## In2 Sc3 Te6 in C2/m, No. 12
r2SCAN+rVV10 results
V/N: 30.9 Å³/atom

## Al1 Nd3 Se6 in Cmc21, No. 36
r2SCAN+rVV10 results
V/N: 27.9 Å³/atom

## Bi2 Pt1 Zr6 in P-62m, No. 189
r²SCAN results
V/N: 22.8 Å³/atom

## Ga2 Si1 Te1 in I-42d, No. 122
r²SCAN results
V/N: 25.8 Å³/atom

## Cs1 Pd1 Sn1 in Pnma, No. 62
r2SCAN+rVV10 results
V/N: 32.9 Å³/atom

## Ba1 In2 Ni1 in Cmcm, No. 63
r²SCAN results
V/N: 25.9 Å³/atom

## La4O4S3 in Amm2
r²SCAN results
V/N: 20.1 Å³/atom

## La1 Sc1 Zn4 in P6/mmm, No. 191
r²SCAN results
V/N: 20.1 Å³/atom

## O2 Po1 in Fm-3m, No. 225
r2SCAN+rVV10 results
V/N: 13.4 Å³/atom
experiment: volume = 15.33 Å³/atom (diffraction)

## MgBe2Se3 in Cmc21
r²SCAN results
V/N: 19.9 Å³/atom

## Cd1 Mg1 Se2 in Pna21, No. 33
HSE06 results
V/N: 27.6 Å³/atom

## S1 Sc2 Se2 in C2/m, No. 12
r²SCAN results
V/N: 23.1 Å³/atom

## Ga1 O9 Ta3 in Pmc21, No. 26
r2SCANh results
V/N: 12.0 Å³/atom

## ZnMnSi2O6 in C2/c
r2SCAN+U results
V/N: 11.5 Å³/atom

## N3 Re1 Sr1 in C2/c, No. 15
r2SCAN+rVV10 results
V/N: 16.6 Å³/atom

## B2 ScCd in Pm-3m
r²SCAN results
V/N: 21.9 Å³/atom

## Be2 Se3 Zn1 in Cmc21, No. 36
r2SCAN+rVV10 results
V/N: 18.7 Å³/atom

## In6 K1 Pt1 in P4/mmm, No. 123
r²SCAN results
V/N: 26.5 Å³/atom

## CdMoTeO6 in P-421m
r²SCAN results
V/N: 14.2 Å³/atom
experiment: volume = 14.05 Å³/atom (diffraction)

## Ba3 P4 in Fdd2, No. 43
r²SCAN results
V/N: 30.4 Å³/atom
experiment: volume = 29.74 Å³/atom (diffraction)

## CsInS2 in C2/c
r²SCAN results
V/N: 32.4 Å³/atom

## Al1 S1 in R3m, No. 160
r2SCAN+D4 results
V/N: 21.9 Å³/atom

## C6 N4 O1 in P21/c, No. 14
HSE06+D3 results
V/N: 15.0 Å³/atom
experiment: volume = 14.86 Å³/atom (100 K, diffraction)

## Bi2 Se4 Sn1 in R-3m, No. 166
vdW-DF3-opt2 results
V/N: 28.3 Å³/atom